Calculations on Ca2ZrSi4O12 (P21/m) with r²SCAN yield a V/N of 13 A^3/atom.

Calculations on SrYbSi4N7 (P63mc) with r²SCAN yield a V/N of 12 A^3/atom.

In the lab, Ni3Fe4(PO4)6 (P-1) shows a volume of 11.16 Å³/atom (293 K, diffraction). Calculations on Ni3Fe4(PO4)6 (P-1) with r2SCAN+U yield a V/N of 11 A^3/atom.

With r2SCAN+rVV10, we obtain for EuAl₂Cl₈ (P2/c) a V/N of 27 A^3/atom.

With r²SCAN, we obtain for AgCr₄SnSe₈ (F-43m) a V/N of 23 A^3/atom.

With r2SCAN+rVV10, we obtain for Sb₂Se₂S (R-3m) a V/N of 26 A^3/atom.

With r²SCAN, we obtain for Ca₃SiO₄Br₂ (P-1) a V/N of 18 A^3/atom.

With r2SCAN+rVV10, we obtain for Tl6HgBr8 (R-3) a V/N of 34 A^3/atom.

With r2SCAN+rVV10, we obtain for ordered Mg₀.₅Cd₀.₅Te (Amm2) a V/N of 34 A^3/atom.

With r2SCAN+U, we obtain for LiMnF₄·H₂O (Pnma) a V/N of 10 A^3/atom.

Measurements on BaZrF6 (P21/c) find a volume of 14.20 Å³/atom (diffraction). With r²SCAN, we obtain for BaZrF₆ (P2₁/c) a V/N of 14 A^3/atom.

As measured, Gd2O2Se (P-3m1) has a volume of 17.81 Å³/atom (diffraction). With r²SCAN, we obtain for Gd₂O₂Se (P-3m1) a V/N of 18 A^3/atom.

Calculations on MgScRhO4 (Imma) with r²SCAN yield a V/N of 11 A^3/atom.

Calculations on LuB2C (Pbam) with r²SCAN yield a V/N of 10 A^3/atom.

Calculations on EuIr₂P₂ (P3₂21) with r²SCAN yield a V/N of 18 A^3/atom.

In the lab, MnAsO4 (P21/c) shows a volume of 11.89 Å³/atom (293 K, diffraction). With r2SCAN+U, we obtain for MnAsO₄ (P2₁/c) a V/N of 12 A^3/atom.

With r²SCAN, we obtain for Ruddlesden-Popper SrLa2Al2O7 (I4/mmm) a V/N of 12 A^3/atom.

As measured, In2Se3 (R-3m) has a volume of 27.85 Å³/atom (diffraction). With r2SCAN+rVV10, we obtain for In₂Se₃ (Imm2) a V/N of 29 A^3/atom.

With r²SCAN, we obtain for YbPdH3 (Pm-3m) a V/N of 10 A^3/atom.

With r2SCAN+rVV10, we obtain for GeTe₂ (I-42d) a V/N of 34 A^3/atom.

With r²SCAN, we obtain for LaScS3 (Pnma) a V/N of 23 A^3/atom.

With r²SCAN, we obtain for Cu₈O₇ (I-4m2) a V/N of 11 A^3/atom.

With r²SCAN, we obtain for NaAlP₂S₆ (Fdd2) a V/N of 24 A^3/atom.

With r²SCAN, we obtain for Ag₂Mg₂F₇ (Fd-3m) a V/N of 12 A^3/atom.

With r²SCAN, we obtain for ordered Mg₀.₅Zn₀.₅O (Pna2₁) a V/N of 12 A^3/atom.

Calculations on AgVF₅ (C2/c) with r2SCAN+U yield a V/N of 15 A^3/atom.

With r²SCAN, we obtain for ordered Mg₂.₅Zn₀.₅N₂ (Pmmn) a V/N of 12 A^3/atom.

With r2SCAN+rVV10, we obtain for Sr₆Te₅Se (C2/m) a V/N of 36 A^3/atom.

Calculations on Sr₂SeO₅ (I4mm) with r²SCAN yield a V/N of 15 A^3/atom.

With r2SCAN+U, we obtain for Ca₄Ti₄O₁₁ (Pm) a V/N of 12 A^3/atom.

Calculations on kesterite Ag2ZnGeS4 (I-4) with r²SCAN yield a V/N of 21 A^3/atom.

Measurements on SbSI (Pnma) find a volume of 29.49 Å³/atom (diffraction). Calculations on paraelectric SbSI (Pnma) with r2SCAN+rVV10 yield a V/N of 30 A^3/atom.